Compound & Symmetry & System & expt. & Method & Remark & Result \\
\hline
monoclinic Ba2LaNbO6 & C2/m & - & volume = 16.10 Å³/atom (diffraction) & SevenNet-l3i5+D3(BJ) (machine-learned potential) & - & atomic volume 16.4 Å^3/atom \\
tetragonal MgS & P4_2/mnm & - & MgS (Fm-3m): volume = 17.61 Å³/atom (diffraction) & DFT-LDA & - & atomic volume 23.2 Å^3/atom \\
PtNi & R-3m & +1% biaxial strain in the (11-20) plane & unstrained Ni0.5Pt0.5 (alloy, Fm-3m): ordered moment = 0.28 μB (for Ni, magnetic diffuse neutron scattering) & GAM & - & electronic density of states near the Fermi level (within about 0.2 eV) 1.670 states/eV per atom; average Fermi velocity 2.929 10⁵ m/s; spin polarization near the Fermi level -77.02 %; largest on-site spin moment 0.867 μ_B; strain-induced change in total energy 2.828 meV atom⁻¹; average in-plane stress (σxx + σyy)/2 (tensile > 0) 3.557 GPa \\
Ti2AgAl3 & R-3m & - & - & HSE06 hybrid DFT & - & atomic volume 16.3 Å^3/atom \\
tetragonal Hf2ZrNi & P4/mmm & - & - & SevenNet-0 (machine-learned potential) & - & ΔHf -0.24 eV per atom \\
cubic Cs2KRhF6 & Fm-3m & - & - & DFT (PBEsol) & - & static relative permittivity 7.4 \\
CdF2 & P42/mnm & - & - & DFT (PBEsol) & - & frequency of the highest optical mode at Γ in the computed cell 449.9 cm⁻¹ \\
trigonal ZrMoSe3Te & P3m1 & - & - & r2SCAN+rVV10 & - & lowest optical phonon frequency at Γ (imaginary shown as negative) 20.96 cm⁻¹ \\
MgSc3Cu2 & P4/mmm & on the lattice of MgSc3Ru2 & - & HSE06 hybrid DFT & - & calculated band gap 0.00 eV \\
tetragonal RuIrGe2 & P4/mmm & - & - & MACE-MPA-0 (machine-learned potential) & - & atomic volume 14.2 Å^3/atom \\
TiRh5 & Cmmm & +2% uniaxial strain along [001] & - & PET-MAD-S 1.6 (machine-learned potential) & without LO-TO splitting & highest Γ-point phonon frequency 245 cm⁻¹ \\
rhombohedral Ga3AlBAs5 & R3m & - & - & DFT (PBEsol) & - & Hill shear modulus 45.54 GPa; E_VRH 114.0 GPa; second-order elastic constant C11 136.8 GPa; second-order elastic constant C12 46.38 GPa; second-order elastic constant C13 38.63 GPa; second-order elastic constant C33 171.1 GPa \\
tetragonal Na2MgI4 & I4/mmm & - & - & BLYP & - & harmonic mean of the directional hole effective masses 1.176 m0 \\
Mg2Zn3Se4Te & Imm2 & - & - & DFT (PBEsol) & doubtful & static relative permittivity 9.4 \\
Y2LiSb4 & P-4m2 & - & - & DFT (PBEsol) & - & electronic density of states near the Fermi level (within about 0.2 eV) 0.361 states/eV per atom; Hill shear modulus 29.65 GPa; E_VRH 76.47 GPa; second-order elastic constant C11 105.7 GPa; second-order elastic constant C12 65.29 GPa; second-order elastic constant C13 35.78 GPa \\
Cr2Fe & Cmcm & - & - & optB88-vdW & - & electronic density of states near the Fermi level (within about 0.2 eV) 1.313 states/eV per atom; spin polarization near the Fermi level 32.24 %; largest on-site spin moment 1.298 μ_B \\